Ba₂N in R3̄m was studied in PW91, where its computed band gap equals 0.00 eV. When it is measured, the band gap is 0 eV (metallic, no gap).
Within rev-vdW-DF2, W₄TeS₃Se₄ in Pm is found to have a computed band gap of 0.89 eV.
The (100) surface of CdZn2Te3 in I-4m2 (4.4 Å film) was studied in HSE06@PBE, where its computed band gap equals 2.86 eV.
The (010) face of Sc₃Li₂NaN₃Cl₃ in Cm (slab thickness = 5.0 Å) was studied in HSEsol, where its computed band gap equals 3.08 eV.
Within vdW-DF, AlGaN₂ in P3m1 is found to have a computed band gap of 3.14 eV.
The (010) face of NbTaO₅ in Cm (slab thickness = 3.9 Å) was studied in PBE0@PBE, where its computed band gap equals 5.37 eV.
Within DFT-LDA, the (110) surface of rock-salt CdS in Fm-3m (9.5 Å film) is found to have a computed band gap of 0.00 eV. In the lab, bulk CdS (phase not stated) shows a band gap of 2.4 eV (direct, bulk).
The (110) surface of zinc-blende HgSe in F-43m (17.4 Å film) was studied in HSE06 hybrid DFT, where its computed band gap equals 0.70 eV. In experiments on bulk HgSe (F-43m), the band gap is 0.0 eV (zero-gap material).